At the HISS level, CS2 (Pbcn) (at 2 GPa) shows a CBM effective mass of 0.97 mₑ.
At the B3LYP level, YAlCl6 (No. 5) (biaxially strained by -1% in the (001) plane) shows a calculated energy band gap of 6.30 eV.
According to PBEsol, hexagonal La2O2S (biaxially strained by +4.5% in the (0001) plane) (remark: without LO-TO splitting) has a top zone-centre optical mode of 431 cm^-1.
According to HSE06, orthorhombic Bi2Se3 (No. 62) (ε_[010] = +0.75%, uniaxial) has a calculated energy band gap of 1.49 eV. As measured, unstrained Bi2Se3 (tetradymite, R-3m) has a band gap of 0.27 eV (298 K).
According to PBEsol+DMFT, PtNi7 (Cmmm) has a largest long-lived d-shell local moment in the paramagnetic state of 0.324 Bohr magnetons, a max. instantaneous d moment of 1.046 Bohr magnetons and a ratio of the quasiparticle effective mass to the band mass of 2.120.
According to LDA, MgCdZn2Se4 (No. 121) has a directionally averaged hole effective mass (harmonic mean) of 0.255 mₑ.
According to r2SCAN, PtPdSi4 (No. 166) has a formation energy per atom of -0.28 eV per atom.
According to vdW-DF-C09, xenotime-type LuPO4 (remark: doubtful: it includes the strain energy of another functional's geometry) has a formation energy per atom of -3.08 eV per atom. Experimentally, it has a formation enthalpy of -1956 kJ/mol (powder, 298.15 K, oxide-melt solution calorimetry).
According to r2SCAN, Ce2STeH2 (No. 164) has a formation energy per atom of -1.47 eV per atom.
According to r2SCAN, pyrochlore Sc2Si2O7 (Fd-3m) (+4.5% shear strain between [001] and [110]) (remark: doubtful) has a directionally averaged hole effective mass (harmonic mean) of 1.408 mₑ.
According to rVV10, PdSe2 (No. 14) has a minimum distance from Pd to its nearest neighbors of 2.512 Å and a distance from Pd to its farthest first-shell neighbor of 2.516 Å.
According to PBEsol+DMFT, Fe5IrSi2 (No. 115) has a calculated energy band gap of 0.00 eV.
According to r2SCAN, V5Pd (No. 12) (biaxially strained by -0.75% in the (001) plane) has a mean density of states in a window of roughly ±0.2 eV centred on EF of 0.832 states/eV per atom, an energy difference ΔE with respect to the unstrained lattice of 1.426 meV per atom and an avg. in-plane stress (+ = tension) of -2.425 GPa.
At the r2SCAN level, Ag6AsPO8 (No. 146) shows a directionally averaged hole effective mass (harmonic mean) of 2.070 mₑ.
According to r2SCAN, ordered InP0.2Sb0.8 (No. 65) (P = 3 GPa) has an atomic volume of 25.8 Å3/atom.
According to PBEsol, TiNb11 (No. 65) (ε_[100] = -1%, uniaxial) has a calculated energy band gap of 0.00 eV.
At the LDA level, MoFeIr2 (No. 47) (remark: not the ground state) shows a total magnetic moment per atom of 0.57 μ_B/atom.
According to PET-OMAD-S (machine-learned potential), In2AlGaSe4 (P1) (+0.8% biaxial strain in the (010) plane) has an atomic volume of 26.0 Å3/atom.
At the PBEsol level, V3GeC (No. 63) shows a calculated energy band gap of 0.00 eV.
According to mBEEF, glaserite-type K3ErV2O8 (No. 164) has a largest local magnetic moment (spin contribution) of 2.782 Bohr magnetons.
At the PBEsol level, NiCo4Ge2 (R-3m) (+1.5% biaxial strain in the (0001) plane, other dimensions held) shows an average nearest-neighbor distance of 2.354 Å, a minimum distance from Co to its nearest neighbors of 2.325 Å and a distance from Co to its farthest first-shell neighbor of 2.769 Å.
At the PET-OMat-S (machine-learned potential) level, HfTiN (No. 129) (same cell size and shape as HfCrN) shows a C44 of 128.7 GPa, a Poisson's ratio from the Hill-averaged bulk and shear moduli of 0.299, a vL (polycrystal) of 6.238 km s⁻¹, a vt (polycrystal) of 3.342 km s⁻¹ and a Debye temperature from elastic constants of 485.5 K.
At the r2SCAN+rVV10 level, AgLa2O3H (No. 71) shows a calculated energy band gap of 0.00 eV.
According to PBEsol, V4W (No. 87) has a mean density of states in a window of roughly ±0.2 eV centred on EF of 1.360 states/eV per atom, a VRH shear modulus G of 55.33 GPa, a Young's modulus (Voigt–Reuss–Hill average) of 153.1 GPa, a C11 of 306.8 GPa, a C12 of 192.5 GPa and a C13 of 157.0 GPa.